Calculated properties

When CdS (F-43m) is measured, the volume is 24.81 Å³/atom (diffraction). We ran DFT (PBEsol) on rock-salt CdS (Fm-3m) and found that its average volume per atom is 20 A^3/atom.
We ran r2SCAN meta-GGA on PtNiFe (Cmmm) and found that its average volume per atom is 13 A^3/atom.
When Y2PbS4 (Cmcm) is calculated with r2SCAN meta-GGA, the average volume per atom is 25 A^3/atom.
When LaScB2O6 (P-1) is calculated with r2SCAN meta-GGA, the average volume per atom is 12 A^3/atom.
We ran r2SCAN meta-GGA on MoTa7Si16 (P222) and found that its average volume per atom is 14 A^3/atom.
When In4CdAs4S (R3m) is calculated with r²SCAN+rVV10, the average volume per atom is 28 A^3/atom.
We ran r²SCAN+rVV10 on NbTaNa2Te4 (P-6m2) and found that its average volume per atom is 25 A^3/atom.
When Zr2MnZn (Fm-3m) is calculated with r2SCAN meta-GGA, the average volume per atom is 19 A^3/atom.
When RuScLiTe (F-43m) is calculated with r2SCAN meta-GGA, the average volume per atom is 16 A^3/atom.
When Mg14AgGdSe16 (Fmm2) is calculated with r2SCAN meta-GGA, the average volume per atom is 21 A^3/atom.
We ran DFT (PBEsol) on Mo20CsSb8P16 (P-6m2) and found that its average volume per atom is 19 A^3/atom.
When Nb5RbO13 (P2/c) is calculated with r2SCAN meta-GGA, the average volume per atom is 14 A^3/atom.
When ScMgCsSe2S (Cmc21) is calculated with r²SCAN+rVV10, the average volume per atom is 28 A^3/atom.
When Al4In4SbAs7 (P2221) is calculated with r²SCAN+rVV10, the average volume per atom is 26 A^3/atom.
When CoBi3 (P21/c) is calculated with r2SCAN meta-GGA, the average volume per atom is 28 A^3/atom.
When Cd3AgCa2As4 (P-6m2) is calculated with r2SCAN meta-GGA, the average volume per atom is 25 A^3/atom.